BaCaTi2O6 in Amm2, No. 38, -1.5% biaxial strain in the (010) plane
functional: r2SCAN
lattice constant a: 7.701 Å
lattice constant b: 5.622 Å
lattice constant c: 5.533 Å
density: 5.118 g/cm³
mean distance to the nearest neighbour: 2.036 Å
shortest distance from Ca to its first shell of neighbours: 2.484 Å

Ba3Sr3Pb2SbGe3 in C2, No. 5
functional: r2SCAN
lattice constant a: 10.31 Å
lattice constant b: 12.26 Å
lattice constant c: 6.771 Å
density: 5.671 g/cm³
mean distance to the nearest neighbour: 3.172 Å
β of the conventional cell: 102.1 °

Fe4Pt4Ni in I4/mmm, No. 139
functional: PBEsol
lattice constant a: 8.058 Å
lattice constant c: 3.642 Å
density: 14.92 g/cm³
mean distance to the nearest neighbour: 2.610 Å
shortest distance from Fe to its first shell of neighbours: 2.596 Å
longest distance from Fe to its first shell of neighbours: 2.721 Å

Ca2Co3Ge2 in Pmma, No. 51
functional: PBE
lattice constant a: 8.846 Å
lattice constant b: 4.039 Å
lattice constant c: 7.214 Å

MnFePdNi in P2/m, No. 10
functional: PBEsol
remark: not the ground state
lattice constant a: 4.434 Å
lattice constant b: 2.666 Å
lattice constant c: 4.437 Å
density: 9.156 g/cm³
mean distance to the nearest neighbour: 2.587 Å
β of the conventional cell: 107.4 °

RbSc5Te8 in C2/m, No. 12, -2% uniaxial strain along [100]
functional: r2SCAN
lattice constant a: 21.09 Å
lattice constant b: 4.200 Å
lattice constant c: 10.40 Å
density: 4.946 g/cm³
mean distance to the nearest neighbour: 2.961 Å
shortest distance from Rb to its first shell of neighbours: 3.959 Å
observed: RbSc5Te8 (C2/m): a = 21.306, b = 4.139, c = 10.22 Å (on the paper's own axes)

C17H22B10 in P-1, No. 2, at 1.5 GPa
functional: rVV10
remark: doubtful
lattice constant a: 6.511 Å
lattice constant c: 12.11 Å
change in volume: -8.011 %
observed: C17H22B10 (P-1): a = 6.971, b = 11.76, c = 12.98 Å (single crystal, 293 K, single-crystal X-ray diffraction, on the paper's own axes)

Xe in P63/mmc, -1.2% biaxial strain in the (0001) plane
functional: HSE06+D3
lattice constant a: 4.621 Å
lattice constant c: 7.672 Å
density: 3.073 g/cm³
mean distance to the nearest neighbour: 4.621 Å
shortest distance from Xe to its first shell of neighbours: 4.621 Å
longest distance from Xe to its first shell of neighbours: 4.672 Å
observed: Xe (P63/mmc): a = 4.34 Å (film, 26 K); unstrained Xe (fcc, Fm-3m): density = 3.77 g/cm³

CsAgC2 in P4_2/mmc, No. 131
functional: HSE06
lattice constant a: 5.295 Å
density: 3.504 g/cm³
mean distance to the nearest neighbour: 2.006 Å
observed: a = 5.247 Å

ordered Ba0.5Sr0.5O2 in C2/m, No. 12, at 12 GPa
functional: HSE06
lattice constant a: 6.476 Å
lattice constant b: 5.038 Å
lattice constant c: 5.038 Å
density: 5.838 g/cm³
mean distance to the nearest neighbour: 1.807 Å

Lu6O3N2 in C2/m, -0.75% biaxial strain in the (100) plane
functional: r2SCAN
lattice constant a: 5.794 Å
lattice constant b: 9.907 Å
lattice constant c: 5.723 Å
density: 12.05 g/cm³
mean distance to the nearest neighbour: 2.300 Å
shortest distance from Lu to its first shell of neighbours: 2.282 Å

AgIn6Bi in P4/mmm
functional: r2SCAN
lattice constant a: 4.835 Å
lattice constant c: 8.843 Å
density: 8.079 g/cm³
mean distance to the nearest neighbour: 3.220 Å